Simulation summary

Calculations on trigonal Al₂Pt₂CaMg (P-3m1) with MACE-MPA-0 (machine-learned potential) yield a bulk modulus B of 66 GPa. With PBEsol, we obtain for orthorhombic cadmium diphosphide a bulk modulus B of 64 GPa. With HSE06, we obtain for IrCu3 (Pmmm) a bulk modulus B of 173 GPa. Calculations on cubic SnCuHf (F-43m) with LDA yield a bulk modulus B of 138 GPa. Calculations on monoclinic InK₂TlCl₄ (P2/m) with LDA yield a bulk modulus B of 26 GPa. As measured, MoP (P-6m2) has a bulk modulus of 213 GPa (WC-type hexagonal, powder, 300 K, high-pressure synchrotron XRD). With PBEsol, we obtain for hexagonal molybdenum phosphide a bulk modulus B of 238 GPa. With PBEsol, we obtain for monoclinic AlBP₂ (Cm) a bulk modulus B of 113 GPa. Calculations on cubic Ca₃PBr₃ (Pm-3m) with PET-OMAD-S (machine-learned potential) yield a bulk modulus B of 41 GPa. Calculations on tetragonal CdCa₂Sr (P4mm) with PET-OMat-S (machine-learned potential) yield a bulk modulus B of 18 GPa. With SevenNet-l3i5+D3(BJ) (machine-learned potential), we obtain for YZn3InO6 (R3m) a bulk modulus B of 121 GPa. Calculations on cubic HgInF₃ (Pm-3m) with vdW-DF-cx yield a bulk modulus B of 77 GPa. Calculations on rhombohedral LuH₂I (R-3m) with optPBE-vdW yield a bulk modulus B of 34 GPa. Calculations on TaVMn4Ga2 (I4/mmm) with PET-OMat-S (machine-learned potential) yield a bulk modulus B of 146 GPa. Calculations on Zr3CuPtNiAl3 (P-6) with PBEsol yield a bulk modulus B of 148 GPa. With PBEsol, we obtain for MoRu2Ni (P-6m2) a bulk modulus B of 285 GPa. With MACE-MPA-0 (machine-learned potential), we obtain for monoclinic InAlSi₂O₇ (C2) a bulk modulus B of 164 GPa. Calculations on KZnSH (R-3m) with PET-MAD-S 1.6 (machine-learned potential) yield a bulk modulus B of 36 GPa. With PBEsol, we obtain for Hf2Ni2Sn (Cmmm) a bulk modulus B of 134 GPa. With PET-MAD-S 1.6+D3(BJ) (machine-learned potential), we obtain for Sb2S2Se (R-3m) a bulk modulus B of 37 GPa. Calculations on tetragonal ordered MgSi₀.₅Ge₀.₅As₂ (I-4) with PBEsol yield a bulk modulus B of 60 GPa. With PBEsol, we obtain for Ag3AlIn2Te6 (C2) a bulk modulus B of 46 GPa. With PBEsol, we obtain for trigonal BiTiLaO₆ (P312) a bulk modulus B of 129 GPa. With PET-OMat-S+D3(BJ) (machine-learned potential), we obtain for Hg6S5Se (C222) a bulk modulus B of 54 GPa. Calculations on tetragonal CdZn₂BeSe₄ (P-42m) with PBEsol yield a bulk modulus B of 64 GPa.